Compound, Symmetry, System, measured, Theory, Remark, Result
Sr2IrPdN2, Pmmm, -, -, PBEsol, -, polycrystalline longitudinal sound velocity 4.821 km s⁻¹; transverse elastic wave velocity in the polycrystal 2.602 km s⁻¹; Debye temperature from elastic wave velocities 328.9 K
rhombohedral CaSb₂S₄, "R3̄m, rhombohedral", -, -, SevenNet-l3i5+D3(BJ) (machine-learned potential), -, bulk modulus B 47 GPa
CsSrTlCl6, P312, -, -, PET-MAD-S 1.6+D3(BJ) (machine-learned potential), without LO-TO splitting, highest phonon wavenumber at q = 0 (without LO–TO splitting) 238 cm⁻¹
WAg2Cu, P4/mmm, -, -, LDA, doubtful, mean Fermi velocity ⟨vF⟩ 4.604 10⁵ m/s
hexagonal Ru₅Cu₃, "P6̄m2, hexagonal", -, -, HSE06, -, density of states N(E) averaged over approximately EF ± 0.2 eV 0.540 states/eV per atom
orthorhombic Y₃SbSe₂, "Immm, orthorhombic", -, -, HSE06, -, lowest zone-centre optic mode frequency (negative when imaginary) 67.39 cm⁻¹
tetragonal La₂PtAg, "P4/mmm, tetragonal", -, -, PET-OMat-S (machine-learned potential), -, modulus of rigidity (Hill average) 10.13 GPa; E_Hill 28.76 GPa; elastic tensor component C11 82.62 GPa; elastic tensor component C12 52.22 GPa; elastic tensor component C13 48.14 GPa; elastic tensor component C33 72.84 GPa
NiCu2, I4/mmm, -, -, PET-OMat-S (machine-learned potential), without LO-TO splitting, highest phonon wavenumber at q = 0 (without LO–TO splitting) 252 cm⁻¹
orthorhombic InAlB₂N₄, "Pmm2, orthorhombic", -, -, PBEsol, -, harmonic average of the effective mass of holes over crystal directions 1.065 m0; modulus of rigidity (Hill average) 139.3 GPa; E_Hill 350.3 GPa; Voigt-Reuss-Hill Poisson ratio ν_VRH 0.257; polycrystalline longitudinal sound velocity 9.153 km s⁻¹
Ti6Cd2Cu, Fmmm, +1.5% uniaxial strain along [010], -, HISS, -, calculated band gap 0.00 eV
B20 PtAl, P213, +1.6% biaxial strain in the (111) plane, -, EAM (force field), -, lowest zone-centre optic mode frequency (negative when imaginary) 42.06 cm⁻¹
CsScS2O8, P-3m1, -, -, PBE0-1/3+SOC, -, calculated minimum direct band gap 7.974 eV
alpha-AgGaO₂, "R3̄m, rhombohedral", sheared by +1.5% between the [112̄0] and [0001] axes, "unstrained AgGaO2 (3-layer polytype, R-3m): highest zone-centre phonon = 674 cm⁻¹ (powder, Raman)", PBEsol, without LO-TO splitting, highest phonon wavenumber at q = 0 (without LO–TO splitting) 653 cm⁻¹
rhombohedral GaAl₂B₂N₅, "R3m, rhombohedral", -, -, PBEsol, -, total (electronic + ionic) dielectric constant 10.8
triclinic Hg₃GeO₄, "P1, triclinic", -, -, optPBE-vdW, without LO-TO splitting, highest phonon wavenumber at q = 0 (without LO–TO splitting) 724 cm⁻¹
cubic Pd₃Zn, "Pm3̄m, cubic", +1.5% (001) biaxial strain, -, r2SCAN+rVV10, -, density of states N(E) averaged over approximately EF ± 0.2 eV 0.992 states/eV per atom; mean Fermi velocity ⟨vF⟩ 3.651 10⁵ m/s